Calculated properties

DFT (LDA) gives tetragonal As1 B2 N1 in P-4m2, no. 115 a V/N of 9 A^3/atom.
PET-OMAD-S (machine-learned potential) gives tetragonal ordered Cd<sub>0.5</sub>Zn<sub>0.5</sub>Te in P-4m2, no. 115 a V/N of 31 A^3/atom.
RPBE predicts that body-centered cubic Na has a V/N of 39 A^3/atom. In the lab, it shows a volume of 39.49 Å³/atom (293 K, diffraction).
DFT (PBE) predicts that tetragonal Al1 Zr1 in P4/mmm, no. 123 has a V/N of 19 A^3/atom.
DFT (PBEsol) predicts that hexagonal ordered Zr<sub>0.5</sub>Hf<sub>0.5</sub>N in P-6m2, no. 187 has a V/N of 12 A^3/atom.
DFT (PBE) predicts that trigonal C1 N2 V1 Zr2 in P3m1, no. 156 has a V/N of 11 A^3/atom.
DFT (PBE) predicts that trigonal C1 Ge1 Mo1 W1 in P3m1, no. 156 has a V/N of 13 A^3/atom.
DFT (PBE) predicts that hexagonal Cu1 La1 Si1 in P6<sub>3</sub>/mmc, no. 194 has a V/N of 22 A^3/atom. Experimentally, it has a volume of 21.41 Å³/atom (diffraction).
DFT (r2SCAN) gives CaCuO2 in P4/mmm (at 10 GPa) a V/N of 11 A^3/atom.
PW91 gives c-BN (under 4 GPa pressure) a V/N of 6 A^3/atom. Measurements on BN (F-43m) at ambient pressure find a volume of 5.91 Å³/atom (diffraction).
EAM (force field) gives L10 AuCu a V/N of 14 A^3/atom. As measured, it has a volume of 14.39 Å³/atom (diffraction).
PW91 predicts that cubic Cu1 Ir3 in Pm-3m, no. 221 has a V/N of 14 A^3/atom.
PET-OMAD-S (machine-learned potential) gives orthorhombic Al2 Ni1 in Cmcm, no. 63 a V/N of 13 A^3/atom.
DFT (r2SCAN) gives body-centered tetragonal In (uniaxial strain ε = +1.2% along [100]) a V/N of 26 A^3/atom. Experiment gives unstrained In (I4/mmm) a volume of 25.49 Å³/atom (diffraction).
LAK gives alpha-MgH<sub>2</sub> (under 5 GPa pressure) a V/N of 9 A^3/atom. In the lab, MgH2 (P42/mnm) at ambient pressure shows a volume of 10.27 Å³/atom (diffraction).
DFT (PBEsol) gives sphalerite-type CdSe a V/N of 28 A^3/atom. Experimentally, CdSe (P63mc) has a volume of 28.05 Å³/atom (diffraction).